formula	space group	system	theory	mean atomic volume [A^3/atom]	experiment
Zr3Ta	Pmm2	-	PBEsol	20.9	-
Ge2SnTe2S2	Cm	-	MS1	26.1	-
Mg4Te3Se	Pm-3m	-	r2SCAN	24.9	-
seleninyl fluoride (SeOF2)	P1	at 2 GPa	optB88-vdW	14.6	SeOF2 (Pca21) at ambient pressure: volume = 16.44 Å³/atom (diffraction)